Computed values

Task: estimate the PBEsol result for Rb2TeO3 in C2/m (-2% biaxial strain in the (010) plane).
Answer: lattice parameter a 11.39 Å, length of lattice vector b 6.537 Å, unit cell dimension c 7.305 Å, mass per unit volume 4.256 g/cm3, mean NN distance 2.204 Å and shortest center-to-vertex distance in the O coordination polyhedron 1.865 Å

Q: What does PBEsol give for tetragonal Pb2ZnTe3 in I-4m2, No. 119?
A: The computed VBM–CBM gap is 0.2 eV.

Q: What does PBE give for orthorhombic TaNb5P6 in Imm2, No. 44 (+1.2% isotropic strain within the (010) plane)?
A: The longest Ta bond length in the first coordination shell is 2.557 Å and the strain perpendicular to the (010) plane is -0.969 %.

Task: estimate the SevenNet-0 (machine-learned potential) result for ReO3-type WO3 (-0.75% isotropic strain within the (110) plane) (remark: without LO-TO splitting).
Answer: maximum zone-center phonon frequency (no LO-TO splitting) 628 cm-1

Q: What does PBEsol give for cubic MnFePd6 in Fm-3m, No. 225 (-1.5% isotropic strain within the (001) plane)?
A: The computed VBM–CBM gap is 0.0 eV.

Q: What does r2SCAN+D4 give for trigonal Sb2AlP2As in P3m1, No. 156?
A: The atomic volume is 29 Å3/atom.

Q: What does PBE give for rhombohedral Cu2BiCl in R3m, No. 160?
A: The formation energy from the elements is 0.0 eV per atom.

Task: estimate the PBEsol result for rhombohedral Cd2Mg2ZnTe5 in R3m, No. 160.
Answer: atomic volume 33 Å3/atom

Q: What does SCAN give for monoclinic BeCd2HgSe4 in Pm, No. 6 (remark: doubtful: it includes the strain energy of another functional's geometry)?
A: The formation energy from the elements is -0.6 eV per atom.

Task: estimate the HSE06 result for orthorhombic ZrTiO4 in Cmmm, No. 65.
Answer: computed VBM–CBM gap 3.5 eV
As measured, ZrTiO4 (alloy, Pbcn) has a band gap of 3.65 eV (diffuse reflectance at room temperature).

Q: What does PBE+D3(BJ) give for trigonal Hf2Mo2Se5Te3 in P3m1, No. 156?
A: The formation energy from the elements is -0.7 eV per atom.

Task: estimate the PBE+D3(BJ) result for 1T-PtSe2 in P-3m1 (+1.5% biaxial strain in the (0001) plane).
Answer: D(E) averaged from about 0.2 eV below to about 0.2 eV above EF 0.246 states/eV per atom, E_strain 5.265 meV per atom and mean biaxial stress (tension positive) 2.837 GPa

Task: estimate the PBE+D3 result for rhombohedral MgZnO2 in R-3m, No. 166 (+2.4% isotropic strain within the (0001) plane).
Answer: E_strain 11.25 meV per atom and mean biaxial stress (tension positive) 7.331 GPa

Q: What does r2SCAN give for Sr2SnTiO6 in Fm-3m (remark: doubtful: it includes the strain energy of another functional's geometry)?
A: The formation energy from the elements is -3.0 eV per atom.

Task: estimate the mBJ result for tetragonal Li4NaF5 in I4/mmm, No. 139 (applied [001]–[100] shear of +2.25%).
Answer: computed direct band gap 11.51 eV

Q: What does PET-MAD-S 1.6 (machine-learned potential) give for rock-salt NaCl in Fm-3m?
A: The atomic volume is 22 Å3/atom.
When NaCl (Fm-3m) is measured, the volume is 22.43 Å³/atom (298 K, diffraction).